compound	space group	case	theory	result	measured
Na2GeSe3	P21/c	S substituting for Se (site 2 of 3), 1 in 12	HSE06	a-axis lattice constant 7.180 Å; b-axis length 16.28 Å; c-axis length 6.082 Å; d_avg (doped site to nearest atom) 2.177 Å; per-atom volume change ΔV/V_0 -0.788 %	-
CaSnZn	F-43m	-	r²SCAN	a-axis lattice constant 6.662 Å; volumetric mass density 5.037 g/cm3; average nearest-neighbour interatomic distance 2.885 Å; separation of the closest pair of atoms 2.885 Å	-
zinc-blende CdS	-	molybdenum substituting for cadmium (MoCd), 1 of 16 replaced	r²SCAN	a-axis lattice constant 5.864 Å; average nearest-neighbor distance at the 4-coordinate dopant site 2.356 Å; per-atom volume change ΔV/V_0 -1.003 %	-
Sr3Mn2FeO9	P3m1	-	r²SCAN	a-axis lattice constant 5.387 Å; c-axis length 6.590 Å	-
SiTe2	C2/c	-	r2SCAN+D3(BJ)	a-axis lattice constant 9.338 Å; b-axis length 9.547 Å; c-axis length 6.775 Å; volumetric mass density 4.520 g/cm3; average nearest-neighbour interatomic distance 2.523 Å; mean separation ⟨d⟩ between tellurium and its 2 closest neighbors 2.523 Å	SiTe2 (phase not stated): density = 4.39 g/cm³
SeTa2	P4/nmm	-	r2SCAN+D3(BJ)	a-axis lattice constant 3.362 Å; c-axis length 9.923 Å; volumetric mass density 13.05 g/cm3; average nearest-neighbour interatomic distance 2.718 Å; average spacing between adjacent layers 9.922 Å	a = 3.375, c = 9.832 Å
Be3HgS4	P-43m	-	HSE06	a-axis lattice constant 5.132 Å; volumetric mass density 4.371 g/cm3; average nearest-neighbour interatomic distance 2.194 Å; mean separation ⟨d⟩ between mercury and its 4 closest neighbors 2.451 Å	-
anatase TiO2	I41/amd	-	r²SCAN	a-axis lattice constant 3.786 Å; c-axis length 9.590 Å; volumetric mass density 3.858 g/cm3; average nearest-neighbour interatomic distance 1.937 Å; separation of the closest pair of atoms 1.937 Å	a = 3.784, c = 9.507 Å (anatase), density = 3.9 g/cm³ (anatase, specific gravity)
LaIn2Sn	P4/mmm	Ba substituting for La, 1 in 8	r²SCAN	a-axis lattice constant 4.739 Å; c-axis length 4.936 Å; average nearest-neighbor distance at the 12-coordinate dopant site 3.449 Å; per-atom volume change ΔV/V_0 1.462 %	-
MoRuTi2	P4/mmm	-	r²SCAN	a-axis lattice constant 3.090 Å; c-axis length 6.301 Å	-
TaW3MoN5	P3m1	P substituting for N (site 1 of 5), 1 in 20	r²SCAN	a-axis lattice constant 2.902 Å; c-axis length 14.44 Å; average nearest-neighbor distance at the 6-coordinate dopant site 2.333 Å; per-atom volume change ΔV/V_0 2.310 %	-
Cu2HgSnTe4	I-42m	Li substituting for Cu, 10% Li	r²SCAN	a-axis lattice constant 6.277 Å; c-axis length 12.41 Å; average nearest-neighbor distance at the 4-coordinate dopant site 2.728 Å; per-atom volume change ΔV/V_0 0.935 %	-
InGa5S6	P3m1	Ge substituting for In, 1 in 4	r2SCAN+D3(BJ)	a-axis lattice constant 3.619 Å; c-axis length 23.55 Å; average nearest-neighbor distance at the 4-coordinate dopant site 2.457 Å; per-atom volume change ΔV/V_0 -0.385 %	-
Br6In2Pb	R3	mercury substituting for indium (HgIn) (site 1 of 2), 1 of 8 replaced	r²SCAN	a-axis lattice constant 7.494 Å; c-axis length 18.99 Å; average nearest-neighbor distance at the 6-coordinate dopant site 2.833 Å; per-atom volume change ΔV/V_0 0.226 %	-
AgAlO2	P63/mmc	arsenic substituting for aluminum (AsAl), 25% As-doped	HSE06	a-axis lattice constant 2.948 Å; c-axis length 12.47 Å; average nearest-neighbor distance at the 6-coordinate dopant site 2.110 Å; per-atom volume change ΔV/V_0 6.311 %	-
Rb2Pd3S4	Fddd	-	r²SCAN	a-axis lattice constant 6.157 Å; b-axis length 10.80 Å; c-axis length 27.02 Å; volumetric mass density 4.571 g/cm3; average nearest-neighbour interatomic distance 2.619 Å; separation of the closest pair of atoms 2.351 Å	-
Hf2Rh6C	Fm-3m	-	r²SCAN	a-axis lattice constant 7.972 Å	-
Nb3S4	P63/m	copper substituting for niobium (CuNb), 1 of 12 replaced	r²SCAN	a-axis lattice constant 9.617 Å; c-axis length 3.426 Å; average nearest-neighbor distance at the 8-coordinate dopant site 2.656 Å; per-atom volume change ΔV/V_0 1.068 %	-
Cd3S2Se4Zn3	Cm	chlorine substituting for sulfur (ClS) (site 2 of 2), 1 of 6 replaced	r²SCAN	a-axis lattice constant 15.35 Å; b-axis length 4.116 Å; c-axis length 9.870 Å; average nearest-neighbor distance at the 4-coordinate dopant site 2.714 Å; per-atom volume change ΔV/V_0 1.912 %	-
AgAuK2O4	Amm2	-	HSE06	a-axis lattice constant 5.921 Å; b-axis length 4.369 Å; c-axis length 12.06 Å	-
Zr3GeO8	I-42m	Co substituting for Ge, 1 in 4	HSE06	a-axis lattice constant 5.004 Å; c-axis length 10.46 Å; average nearest-neighbor distance at the 4-coordinate dopant site 1.799 Å; per-atom volume change ΔV/V_0 0.174 %	-
Al3GaMg2O8	R3m	-	HSE06	a-axis lattice constant 5.720 Å; c-axis length 14.15 Å; volumetric mass density 4.066 g/cm3; average nearest-neighbour interatomic distance 1.887 Å; mean separation ⟨d⟩ between aluminum and its 6 closest neighbors 1.921 Å	-
Hf3S8Te2Zr2	P-3m1	-	r2SCAN+D3(BJ)	a-axis lattice constant 3.698 Å; c-axis length 30.48 Å	-
F6SnSr	Fm-3m	gallium substituting for tin (GaSn), 1 of 4 replaced	r²SCAN	a-axis lattice constant 8.720 Å; average nearest-neighbor distance at the 6-coordinate dopant site 1.891 Å; per-atom volume change ΔV/V_0 -1.227 %	-
IrSn2	Fm-3m	palladium substituting for tin (PdSn), 1 of 16 replaced	r²SCAN	a-axis lattice constant 6.340 Å; average nearest-neighbor distance at the 4-coordinate dopant site 2.784 Å; per-atom volume change ΔV/V_0 -1.004 %	-
AsNbSc	P4/nmm	zirconium substituting for scandium (ZrSc), 1 of 8 replaced	r²SCAN	a-axis lattice constant 3.853 Å; c-axis length 7.456 Å; average nearest-neighbor distance at the 5-coordinate dopant site 2.818 Å; per-atom volume change ΔV/V_0 -0.085 %	-
α-Ga4GeO8	-	-	HSE06	a-axis lattice constant 12.25 Å; b-axis length 3.001 Å; c-axis length 9.398 Å; lattice parameter β (conventional cell) 125.2 degrees	a = 12.169, b = 3.005, c = 9.414 Å (diffraction, on the paper's own axes)
Au2Pd5V	I4/mmm	-	PBEsol	a-axis lattice constant 3.935 Å; c-axis length 15.40 Å; volumetric mass density 13.61 g/cm3; average nearest-neighbour interatomic distance 2.693 Å; separation of the closest pair of atoms 2.663 Å	-
Fe4Ni7Pt3	P4/mmm	cobalt substituting for iron (CoFe) (site 2 of 2), 12.5% Co-doped	PBEsol	a-axis lattice constant 2.590 Å; c-axis length 24.57 Å; average nearest-neighbor distance at the 12-coordinate dopant site 2.508 Å; per-atom volume change ΔV/V_0 -0.142 %	-
GeN2OSi	Pc	carbon substituting for nitrogen (CN) (site 1 of 4), 1 of 16 replaced	HSE06	a-axis lattice constant 5.113 Å; b-axis length 8.179 Å; c-axis length 5.668 Å; average nearest-neighbor distance at the 3-coordinate dopant site 1.843 Å; per-atom volume change ΔV/V_0 0.959 %	-
IrMg4Zn	I4/mcm	-	r²SCAN	a-axis lattice constant 6.450 Å; c-axis length 11.00 Å	-
LaAlWO6	P312	Ti substituting for La, 1 in 6	PBEsol	a-axis lattice constant 5.078 Å; c-axis length 5.022 Å; average nearest-neighbor distance at the 6-coordinate dopant site 2.202 Å; per-atom volume change ΔV/V_0 -2.336 %	-